DFT results

PdAgO2 (space group Pmmm) | r2SCAN | atomic volume: 13.6 Å3/atom
BaAg2S2 (space group I41/amd) | PBEsol | atomic volume: 25.6 Å3/atom; vs measured: BaAg2S2 (P-3m1): volume = 23.97 Å³/atom (diffraction)